Calculated properties

Compound & Symmetry & System & Theory & Remark & Result & experiment \\
\hline
Li2V2Se5S & P1 & - & r2SCAN & - & formation energy -0.80 eV per atom & - \\
Cr6N & P-31m & on the lattice of Cr6O & HSE06 & - & frequency of the lowest Γ-point optical mode (negative values denote imaginary frequencies) 52.70 1/cm & - \\
Ga2Al2BN5 & Imm2 & - & AM05 & - & cell volume per atom 9.8 Å³/atom & - \\
MgScSe2 & R-3m & - & HISS & - & frequency of the lowest Γ-point optical mode (negative values denote imaginary frequencies) 133.2 1/cm & - \\
Al2Ga2Sr2TeS7 & Cm & - & r2SCAN & - & density ρ 3.425 g/cm3; mean nearest-neighbour distance 2.410 angstrom; a 10.86 angstrom; cell parameter along the b axis 10.65 angstrom; c-axis lattice parameter 6.042 angstrom; lattice angle β of the conventional cell 90.60 degrees & - \\
kesterite ZnAg2SiS4 & - & - & PET-MAD-S 1.6 (machine-learned potential) & - & G_VRH 15.30 GPa; isotropic Young's modulus in the Voigt–Reuss–Hill (VRH) scheme 42.44 GPa; elastic modulus C11 81.90 GPa; elastic modulus C12 58.71 GPa; elastic modulus C13 54.31 GPa; elastic modulus C33 69.40 GPa & - \\
SnMo2N & P63/mmc & - & r2SCAN & - & density ρ 9.081 g/cm3; mean nearest-neighbour distance 2.323 angstrom; a 3.262 angstrom; c-axis lattice parameter 12.88 angstrom; Mo-site bond length averaged over the 3 nearest neighbours 2.119 angstrom & - \\
TiTeSe2S2 & P-1 & +3.6% biaxial strain in the (100) plane & rVV10 & - & cell volume per atom 25.6 Å³/atom & - \\
CuLa2SbS5 & Ima2 & - & HSE06 & without LO-TO splitting & top zone-centre optical mode 350 1/cm & - \\
kesterite CZGeS & I-4 & +3% biaxial strain in the (100) plane, other dimensions held & r2SCAN & - & calculated min. direct gap 0.766 eV & unstrained Cu2ZnGeS4 (I-4): band gap = 2.07 eV (300 K, optical transmission) \\
red copper oxide & Pn-3m & +1.5% uniaxial strain along [111] & PET-OMAD-S (machine-learned potential) & - & energy relative to the unstrained structure -0.314 meV per atom; σ_uniaxial (tensile > 0) -0.881 GPa & - \\
Ga2Al2PBi3 & R3m & on the lattice of Ga2Al2PSb3 & PBEsol & - & electronic density of states near the Fermi level (within about 0.2 eV) 0.086 states/eV per atom & - \\